DFT results

## orthorhombic ordered W0.5Mo0.5O3 (space group Pmm2)
vdW-DF2 results
energy difference ΔE with respect to the Pmma arrangement having 67% dissimilar-atom pairs: -0.906 meV/atom

## tetragonal ordered KTa0.5Nb0.5O3 (space group P4/mmm), +0.5% equibiaxial strain in (110)
GGA-PBE results
theoretical band gap: 1.60 eV
lab value: unstrained KTa0.5Nb0.5O3 (alloy): band gap = 3.6 eV

## hexagonal nickel monoantimonide, under uniaxial strain of -1% in the [0001] direction
LAK results
volume per atom: 18.0 Å^3/atom
lab value: unstrained NiSb (P63/mmc): volume = 17.28 Å³/atom (diffraction)

## monoclinic Hf4CN3 (space group C2/m), +1.5% equibiaxial strain in (001)
GGA-PBE results
theoretical band gap: 0.00 eV

## tetragonal SrRuO3 (monostrontium ruthenate) (space group I4/mcm), +0.75% equibiaxial strain in (001)
PW91 results
density of states within about 0.2 eV of the Fermi energy: 0.518 states/eV per atom
DOS spin polarization near EF: -23.02 %
maximum atom-resolved spin moment: 1.062 Bohr magnetons
lab value: SrRuO3 (Pnma): ordered moment = 1.4 μB (for Ru, at a low temperature, by neutron diffraction, on a powder)

## monoclinic Y2GeSiO7 (space group Cm), -0.75% equibiaxial strain in (010)
GGA-PBE results
longest Ge bond length in the first coordination shell: 1.763 angstrom
ε⊥ (normal to the (010) plane): 0.828 %

## tetragonal CdGeSe2 (space group P4mm)
LDA results
remark: doubtful: it includes the strain energy of another functional's geometry
E_form: -0.02 eV per atom

## orthorhombic TiPdSi2 (space group Pmn21), under uniaxial strain of +3% in the [100] direction
GGA-PBE results
volume per atom: 14.7 Å^3/atom

## trigonal Ga2SSe2 (space group P3m1), under 3 GPa pressure
r2SCAN+rVV10 results
density of states within about 0.2 eV of the Fermi energy: 0.162 states/eV per atom

## tetragonal EuPdRuAs2 (space group P4/nmm)
WC results
remark: doubtful
density of states within about 0.2 eV of the Fermi energy: 0.761 states/eV per atom
DOS spin polarization near EF: 53.92 %

## Ru2Co3Cu5 (space group P-6m2)
GGA-PBE results
magnetic moment: 0.38 μB/atom

## rhombohedral Nb3W3Al2 (space group R32)
GGA-PBEsol results
volume per atom: 16.0 Å^3/atom

## hexagonal NbSe2 (niobium(IV) selenide) (space group P63/mmc), under 2 GPa pressure
optB88-vdW results
density of states within about 0.2 eV of the Fermi energy: 0.848 states/eV per atom

## hexagonal Co4GeBi (space group P-6m2)
GGA-PBE results
volume per atom: 13.5 Å^3/atom

## trigonal ordered Cd0.5Zn0.5Te (space group P3m1), +3% equibiaxial strain in (0001)
r²SCAN results
remark: without LO-TO splitting
maximum zone-center phonon frequency (no LO-TO splitting): 168 cm-1

## rhombohedral SrZrPt2Bi2 (space group R3m)
PET-MAD-S 1.6 (machine-learned potential) results
volume per atom: 26.1 Å^3/atom

## Zr3GeO8 (space group R-3m)
GGA-PBEsol results
E_form: -2.90 eV per atom

## monoclinic SnBr4 (tetrabromostannane) (space group P21/c)
PET-OMAD-S+D3(BJ) (machine-learned potential) results
volume per atom: 32.4 Å^3/atom
lab value: volume = 38.96 Å³/atom (diffraction)

## Sr2RuSnO6 (space group I4/m), at 10 GPa
GGA-PBE results
magnetic moment: 0.20 μB/atom

## RbNiF3 (space group Pm-3m)
LDA results
electron band mass: 2.21 mₑ

## tetragonal Nb9Mn2Ni2Ge (space group I4/mcm)
GGA-PBE results
maximum atom-resolved spin moment: 2.030 Bohr magnetons

## cubic ZnO (zinc monoxide) (space group Fm-3m), cell parameters taken from NiO
SevenNet-l3i5 (machine-learned potential) results
B0: 242 GPa
lab value: unstrained ZnO (Fm-3m): bulk modulus = 191 GPa (powder, 300 K, X-ray P-V-T Birch-Murnaghan fit)

## trigonal MgCdPI (space group P3m1)
PBEsol+D3(BJ) results
remark: doubtful
harmonic mean of the directional hole effective masses: 0.143 mₑ

## rhombohedral SnZnO2 (space group R-3m)
revPBE results
remark: doubtful: it includes the strain energy of another functional's geometry
E_form: -0.82 eV per atom

## monoclinic ordered In0.125Ga0.375Al0.5N (space group Cm), under uniaxial strain of +1.5% in the [001] direction
r²SCAN results
a-axis length: 21.34 angstrom
unit-cell edge length b: 3.170 angstrom
c lattice constant: 5.625 angstrom
mass per unit volume: 4.922 g/cm3
average nearest-neighbor distance ⟨dNN⟩: 1.917 angstrom
shortest bond length from N to its first coordination sphere: 1.834 angstrom

## InSbSe3, sheet
GGA-PBEsol results
average nearest-neighbor distance ⟨dNN⟩: 2.755 angstrom
thickness t measured between outermost atomic centres: 6.526 angstrom
a-axis length: 3.988 angstrom
In-site bond length averaged over the 6 nearest neighbours: 2.789 angstrom

## monoclinic MgGeZn2O4 (space group Cm), cell parameters taken from MgCdZn2O4
GGA-PBE results
average nearest-neighbor distance ⟨dNN⟩: 2.001 angstrom
Ge-site bond length averaged over the 4 nearest neighbours: 2.215 angstrom

## orthorhombic W2CrMoO12 (space group Imm2), under 8 GPa pressure
GGA-PBEsol results
longest Mo bond length in the first coordination shell: 1.873 angstrom
(V − V0)/V0: -5.502 %

## tetragonal TaNi3
GGA-PBE results
volume per atom: 12.4 Å^3/atom
lab value: volume = 12.26 Å³/atom (diffraction)

## orthorhombic PtPd2 (space group Fmmm)
GGA-PBE results
a-axis length: 3.945 angstrom
unit-cell edge length b: 3.949 angstrom
c lattice constant: 11.84 angstrom
mass per unit volume: 14.70 g/cm3
average nearest-neighbor distance ⟨dNN⟩: 2.789 angstrom

## triclinic FeCo2WO6 (space group P1)
PBE+U results
maximum atom-resolved spin moment: 4.290 Bohr magnetons

## Bi2Te3 (dibismuth tritelluride), sheet
HSE06@PBE results
IP: 5.71 eV